First-principles data

Crystal & Space group & System & Method & Remark & Result & measured \\
\hline
TlPbZrNbO$_{6}$ & R3m & element: Zr & harmonic phonons in HSE06 (as a correction to r2SCAN's) & - & minimum Γ-point optical mode frequency with the HSE06 hybrid functional (imaginary modes negative) 61 cm-1; highest Γ-point phonon frequency without LO-TO splitting (HSE06) 842 cm-1; minimum phonon frequency over cell-doubling q-points from HSE06 (negative values denote imaginary frequencies) 34 cm-1; HSE06 imaginary soft-mode frequency (most negative value, 0 if none) 0 cm-1; highest HSE06 phonon frequency 848 cm-1; average vibrational frequency calculated with the HSE06 hybrid functional 287 cm-1 & - \\
CuZnGePN$_{4}$ & I$\bar{4}$ & - & harmonic phonons in HSE06 (as a correction to r2SCAN's) & - & minimum Γ-point optical mode frequency with the HSE06 hybrid functional (imaginary modes negative) 125 cm-1; highest Γ-point phonon frequency without LO-TO splitting (HSE06) 942 cm-1; minimum phonon frequency over cell-doubling q-points from HSE06 (negative values denote imaginary frequencies) 103 cm-1; HSE06 imaginary soft-mode frequency (most negative value, 0 if none) 0 cm-1; highest HSE06 phonon frequency 1021 cm-1; average vibrational frequency calculated with the HSE06 hybrid functional 466 cm-1 & - \\
OsPtP$_{4}$ & P2$_{1}$ & element: Pt & harmonic phonons in HSE06 (as a correction to r2SCAN's) & - & minimum Γ-point optical mode frequency with the HSE06 hybrid functional (imaginary modes negative) 127 cm-1; highest Γ-point phonon frequency without LO-TO splitting (HSE06) 538 cm-1; minimum phonon frequency over cell-doubling q-points from HSE06 (negative values denote imaginary frequencies) 85 cm-1; HSE06 imaginary soft-mode frequency (most negative value, 0 if none) 0 cm-1; highest HSE06 phonon frequency 538 cm-1; average vibrational frequency calculated with the HSE06 hybrid functional 308 cm-1 & - \\
tetragonal strontium magnesium tungstate & - & element: Mg & harmonic phonons in HSE06 (as a correction to r2SCAN's) & - & minimum Γ-point optical mode frequency with the HSE06 hybrid functional (imaginary modes negative) -11 cm-1; highest Γ-point phonon frequency without LO-TO splitting (HSE06) 870 cm-1; minimum phonon frequency over cell-doubling q-points from HSE06 (negative values denote imaginary frequencies) 21 cm-1; highest HSE06 phonon frequency 870 cm-1 & highest zone-centre phonon 857 cm⁻¹ (powder, Raman) \\
PbZrO$_{3}$ (lead zirconate) & P4/nmm & element: Zr & harmonic phonons in HSE06+D3 (as a correction to r2SCAN+rVV10's) & relaxed again to a c axis 8% shorter than its try's & minimum Γ-point optical mode frequency with the HSE06 hybrid functional (imaginary modes negative) 56 cm-1; highest Γ-point phonon frequency without LO-TO splitting (HSE06) 674 cm-1; minimum phonon frequency over cell-doubling q-points from HSE06 (negative values denote imaginary frequencies) -176 cm-1; HSE06 imaginary soft-mode frequency (most negative value, 0 if none) -176 cm-1; highest HSE06 phonon frequency 682 cm-1 & - \\
V$_{2}$P$_{2}$O$_{7}$ & C2/c & element: V & harmonic phonons in HSE06 (as a correction to r2SCAN's, with PBEsol+U's Born charges) & - & minimum Γ-point optical mode frequency with the HSE06 hybrid functional (imaginary modes negative) 32 cm-1; highest Γ-point phonon frequency without LO-TO splitting (HSE06) 1181 cm-1; minimum phonon frequency over cell-doubling q-points from HSE06 (negative values denote imaginary frequencies) 73 cm-1; HSE06 imaginary soft-mode frequency (most negative value, 0 if none) 0 cm-1; highest HSE06 phonon frequency 1247 cm-1; average vibrational frequency calculated with the HSE06 hybrid functional 501 cm-1 & - \\
Cu2O & C2/m & element: Cu & harmonic phonons in HSE06 (as a correction to r2SCAN's) & - & minimum Γ-point optical mode frequency with the HSE06 hybrid functional (imaginary modes negative) 31 cm-1; highest Γ-point phonon frequency without LO-TO splitting (HSE06) 644 cm-1; minimum phonon frequency over cell-doubling q-points from HSE06 (negative values denote imaginary frequencies) 15 cm-1; HSE06 imaginary soft-mode frequency (most negative value, 0 if none) 0 cm-1; highest HSE06 phonon frequency 660 cm-1; average vibrational frequency calculated with the HSE06 hybrid functional 261 cm-1 & Cu2O (Pn-3m): highest zone-centre phonon 79 meV (Γ4- (Γ15-) mode) \\
SrV$_{2}$O$_{4}$ & C222$_{1}$ & element: Sr & harmonic phonons in HSE06 (with PBEsol+U's Born charges) & - & minimum Γ-point optical mode frequency with the HSE06 hybrid functional (imaginary modes negative) 120 cm-1; highest Γ-point phonon frequency without LO-TO splitting (HSE06) 675 cm-1; minimum phonon frequency over cell-doubling q-points from HSE06 (negative values denote imaginary frequencies) 68 cm-1; HSE06 imaginary soft-mode frequency (most negative value, 0 if none) 0 cm-1; highest HSE06 phonon frequency 705 cm-1; average vibrational frequency calculated with the HSE06 hybrid functional 350 cm-1 & - \\
TlPbZrTaO$_{6}$ & Pmn2$_{1}$ & element: Zr & harmonic phonons in HSE06 (as a correction to r2SCAN's) & - & minimum Γ-point optical mode frequency with the HSE06 hybrid functional (imaginary modes negative) 26 cm-1; highest Γ-point phonon frequency without LO-TO splitting (HSE06) 856 cm-1; minimum phonon frequency over cell-doubling q-points from HSE06 (negative values denote imaginary frequencies) 18 cm-1; highest HSE06 phonon frequency 856 cm-1 & - \\
Sr$_{2}$Ir$_{3}$O$_{8}$ & C2/m & element: Sr & harmonic phonons in HSE06 (with PBEsol+U's Born charges) & - & minimum Γ-point optical mode frequency with the HSE06 hybrid functional (imaginary modes negative) 119 cm-1; highest Γ-point phonon frequency without LO-TO splitting (HSE06) 687 cm-1; minimum phonon frequency over cell-doubling q-points from HSE06 (negative values denote imaginary frequencies) 45 cm-1; HSE06 imaginary soft-mode frequency (most negative value, 0 if none) 0 cm-1; highest HSE06 phonon frequency 697 cm-1; average vibrational frequency calculated with the HSE06 hybrid functional 364 cm-1 & - \\
Ta$_{2}$Os$_{4}$ZnSn & P4/mmm & element: Sn & harmonic phonons in HSE06 (as a correction to r2SCAN's) & - & minimum Γ-point optical mode frequency with the HSE06 hybrid functional (imaginary modes negative) 108 cm-1; highest Γ-point phonon frequency without LO-TO splitting (HSE06) 243 cm-1; minimum phonon frequency over cell-doubling q-points from HSE06 (negative values denote imaginary frequencies) 78 cm-1; HSE06 imaginary soft-mode frequency (most negative value, 0 if none) 0 cm-1; highest HSE06 phonon frequency 258 cm-1; average vibrational frequency calculated with the HSE06 hybrid functional 159 cm-1 & - \\
Li$_{16}$O$_{7}$ & Fm$\bar{3}$m & element: O & harmonic phonons in HSE06 (as a correction to r2SCAN's) & - & minimum Γ-point optical mode frequency with the HSE06 hybrid functional (imaginary modes negative) 196 cm-1; highest Γ-point phonon frequency without LO-TO splitting (HSE06) 717 cm-1; minimum phonon frequency over cell-doubling q-points from HSE06 (negative values denote imaginary frequencies) 146 cm-1; HSE06 imaginary soft-mode frequency (most negative value, 0 if none) 0 cm-1; highest HSE06 phonon frequency 717 cm-1; average vibrational frequency calculated with the HSE06 hybrid functional 422 cm-1 & - \\